First-principles data

Task: estimate the rVV10 result for rhombohedral Pb3Si4C3Ge4 (space group R3m) (on the lattice of Sn3Si4C3Ge4).
Answer: DOS within ~0.4 eV of EF 0.309 states/eV per atom

Q: What does MACE-MPA-0+D3(BJ) (machine-learned potential) give for Cs3ZnCl5 (space group I4/mcm) (+3% uniaxial strain along [110])?
A: The mean atomic volume is 35.1 A^3/atom.
Experiment gives unstrained Cs3ZnCl5 (I4/mcm) a volume of 34.39 Å³/atom (292 K, diffraction).

Task: estimate the PET-OMAD-S (machine-learned potential) result for rhombohedral InGaPSb (space group R3m) (-1.5% biaxial strain in the (0001) plane) (remark: without LO-TO splitting).
Answer: highest phonon wavenumber at q = 0 (without LO–TO splitting) 334 cm^-1

Task: estimate the LAK result for tetragonal Fe2CoNi (space group P4/mmm).
Answer: DOS within ~0.2 eV of EF 0.896 states/eV per atom, mean Fermi velocity ⟨vF⟩ 3.395 10⁵ m/s, spin polarization around the Fermi energy -71.07 % and maximum site-projected spin moment 3.090 Bohr magnetons

Task: estimate the GGA-PBEsol result for a sheet of NaSbBr4.
Answer: electron effective mass m* 0.46 m0

Task: estimate the WC result for Pd.
Answer: DOS within ~0.2 eV of EF 2.130 states/eV per atom, mean Fermi velocity ⟨vF⟩ 2.970 10⁵ m/s, C11 240.1 GPa, C12 184.1 GPa and C44 83.20 GPa
In experiments on it, the C11 is 224.5 GPa (single crystal), the C12 is 173 GPa (single crystal, 298 K) and the C44 is 71.73 GPa (single crystal, 300 K).

Q: What does PET-OMat-S (machine-learned potential) give for rocksalt HfN (space group Fm-3m)?
A: The mean atomic volume is 11.6 A^3/atom.
Experiment gives it a volume of 11.53 Å³/atom (diffraction).

Q: What does r²SCAN give for Nb2CSn MAX phase?
A: The mean atomic volume is 15.9 A^3/atom.